| formula | space group | system | measured | method | result |
|---|---|---|---|---|---|
| SnGe$_{3}$Si$_{8}$ | P1, no. 1 | - | - | r2SCAN | unit-cell parameter a 3.929 Å; cell length b 6.502 Å; length of lattice vector c 10.42 Å |
| B$_{4}$N$_{3}$As | Pmm2, no. 25 | - | - | r2SCAN | unit-cell parameter a 2.775 Å; cell length b 5.630 Å; length of lattice vector c 3.911 Å |
| SiGe$_{5}$C$_{6}$ | P31m, no. 157 | $\mathrm{B_{C}}$ (site 2 of 3), 1 out of 18 | - | r2SCAN | unit-cell parameter a 5.550 Å; length of lattice vector c 5.291 Å; average bond length at the dopant site (4 nearest neighbors) 1.997 Å; volume change per atom 0.988 % |
| CoAl | - | slab cut parallel to the (110) plane, ~8 Å thick | - | PBEsol | unit-cell parameter a 2.830 Å; cell length b 4.002 Å; ⟨d$_{NN}$⟩ 2.414 Å; z$_{max}$ − z$_{min}$ of the atomic positions 6.171 Å |
| Ru | Fm-3m | - | - | PBEsol | unit-cell parameter a 3.766 Å |
| Na$_{2}$NiO$_{2}$ | Immm, no. 71 | - | - | r2SCAN | unit-cell parameter a 2.827 Å; cell length b 4.541 Å; length of lattice vector c 9.451 Å |
| LaRu$_{2}$As$_{2}$ | I4/mmm, no. 139 | - | a = 4.182, c = 10.59 Å (295 K, powder X-ray diffraction) | r2SCAN | unit-cell parameter a 4.174 Å; length of lattice vector c 10.96 Å |
| In2SeS | R3m | - | - | PBE+D3(BJ) | unit-cell parameter a 3.959 Å; length of lattice vector c 48.97 Å; mass per unit volume 5.106 g/cm³; ⟨d$_{NN}$⟩ 2.598 Å; mean interlayer spacing ⟨d⟩ 8.161 Å |